First-principles data

We ran MGGAC on hexagonal Fe6BGe2 [P-62m] and found that its computed energy gap is 0.00 eV.
We ran HISS+SOC on a cubic CsKSiH6(110) slab [F-43m] (d_slab = 11.4 Å) and found that its computed energy gap is 3.61 eV.
We ran PBEsol+DMFT on a (001) surface slab of NiHfAs2 (approximately 13 Å thick, indexed in the ordered unit cell, with P on the outermost As sites) and found that its computed energy gap is 0.00 eV.
When a tetragonal NbMo2(001) slab [I4/mmm] (d_slab = 4.8 Å) is calculated with r²SCAN, the computed energy gap is 0.00 eV.
We ran r²SCAN on a 2D sheet of hexagonal Fe2Ga2S5 [P63/mmc] (thickness of 2 layers) (remark: not the ground state) and found that its computed energy gap is 0.00 eV.
We ran rMS-RPBEl on a (001) film of TiCoGa2 (about 9 Å thick (on the ordered crystal's own axes)) and found that its computed energy gap is 0.00 eV.
When a trigonal ordered Zr0.75Ti0.25As(11-20) slab [P3m1] (d_slab = 9.3 Å) is calculated with HSE, the computed energy gap is 0.00 eV.
When orthorhombic ordered PbCd3Se2Te1.5S0.5 [Fmm2] is calculated with HSE, the computed energy gap is 1.56 eV.
We ran r2SCAN+rVV10 on tetragonal Rb2K2Mg4BiSb3 [I4mm] and found that its computed energy gap is 1.45 eV.
We ran TPSSh on orthorhombic BaPb4S5 [Immm] and found that its computed energy gap is 1.60 eV.
We ran r²SCAN on tetragonal ordered Ba0.25Ca0.75MgPH [I4mm] and found that its computed energy gap is 1.55 eV.
In experiments on bulk BiSeBr (Pnma), the band gap is 1.5 eV (experimental value quoted from Springer Materials). When a 2D sheet of hexagonal bismuth selenobromide [P63mc] (thickness of 2 layers) is calculated with PBEsol+D3, the computed energy gap is 1.21 eV.
We ran r²SCAN on a cubic TiNb2V(110) slab [F-43m] (d_slab = 9.0 Å) and found that its computed energy gap is 0.00 eV.
We ran HSE on a hexagonal Mg3Zr4(0001) slab [P63/m] (d_slab = 9.9 Å) and found that its computed energy gap is 0.00 eV.
When a (100) surface slab of W5Mo4 (~9 Å thick, outermost W replaced by Ru) is calculated with r²SCAN, the computed energy gap is 0.00 eV.
When Mg4IrPtIn2 [P-6m2] is calculated with r2SCAN+SOC, the computed energy gap is 0.00 eV.
We ran TM on a monoclinic Sc5SbSe5(100) slab [C2/m] (d_slab = 11.5 Å) and found that its computed energy gap is 0.00 eV.
When a tetragonal NiAgAl2(110) slab [P4/mmm] (d_slab = 12.3 Å) is calculated with HSE, the computed energy gap is 0.00 eV.
When the (010) surface of CaAs2 [P21/m] (7.5 Å film) is calculated with HSE, the computed energy gap is 0.00 eV.
We ran SG4 on tetragonal Sc2RuZn2 [I4/mmm] and found that its computed energy gap is 0.00 eV.
Experimentally, bulk GaN (P63mc) has a band gap of 3.45 eV (298 K, direct). When a NaCl-type gallium nitride(110) slab (d_slab = 13.4 Å) is calculated with HSE12, the computed energy gap is 1.36 eV.
We ran GGA-PBEsol on the (010) surface of Y2PdGe [Amm2] (11.6 Å film) and found that its computed energy gap is 0.00 eV.
We ran MS0 on a tetragonal ThAu2Si2(100) slab [I4/mmm] (d_slab = 8.6 Å) and found that its computed energy gap is 0.00 eV.
When a (100) surface slab of KLiS (≈13-Å-thick layer) is calculated with HISS+SOC, the computed energy gap is 3.76 eV.
We ran HSE on a tetragonal MgGa2Al2(100) slab [I4/mmm] (d_slab = 10.3 Å) and found that its computed energy gap is 0.00 eV.
When monoclinic SrPb3Ge2Se8 [C2] is calculated with HSE, the computed energy gap is 2.25 eV.
We ran PBEsol+DMFT on Pd4AgSn [C2/m] and found that its computed energy gap is 0.00 eV.
When an orthorhombic CsUAgSe3(110) slab [Cmcm] (d_slab = 4.0 Å) is calculated with GGA-PBEsol, the computed energy gap is 0.27 eV.
When a cubic Pd3Ag(111) slab [Pm-3m] (d_slab = 4.5 Å) is calculated with HSE, the computed energy gap is 0.00 eV.
We ran r²SCAN on SrPbSTe [R3m] and found that its computed energy gap is 2.07 eV.
We ran GGA-PBEsol on a tetragonal GdCu2Si2(100) slab [I4/mmm] (d_slab = 7.9 Å) and found that its computed energy gap is 0.00 eV.
When a tetragonal BaAgGaGe2(100) slab [I-4m2] (d_slab = 6.9 Å) is calculated with r²SCAN, the computed energy gap is 0.00 eV.